First-principles data

Sb replacing Cd in ordered Cd0.5Zn0.5Te (space group #115) (1/8 substitution) was studied in HSE06, where its net spin magnetic moment per cell equals 0.999 Bohr magnetons and its max. atomic spin moment ms equals 0.027 Bohr magnetons. Within optB88-vdW, zirconium tetrachloride (space group #13) is found to have a cell volume per atom of 26.9 Å3/atom. In experiments on it, the volume is 27.82 Å³/atom (diffraction).